DFT results

Formula; Space group; System; Theory; Remark; Result; experiment
Ga4SSe3; P3m1, no. 156; +2% strain applied along the [1-100] axis; r2SCAN+rVV10; -; computed band gap 1.12 eV; -
Ca4CSeI2; C2/m; -; r²SCAN; -; computed smallest direct gap 1.211 eV; -
AsBrGa2; R3m, no. 160; biaxial ε∥ = +0.5%, (0001) plane; PBE0@PBE; doubtful: the step to a band edge, which was taken from another method's bands, may not hold here; computed band gap 2.36 eV; -
Fe2AlO4 spinel; Fd-3m; -; GGA-PBEsol; -; "lattice constant a 8.259 Å; density 4.778 g/cm³; mean distance to the nearest neighbour 1.868 Å; shortest distance from O to its first shell of neighbours 1.790 Å; longest distance from O to its first shell of neighbours 1.790 Å"; a = 8.31 Å (powder XRD)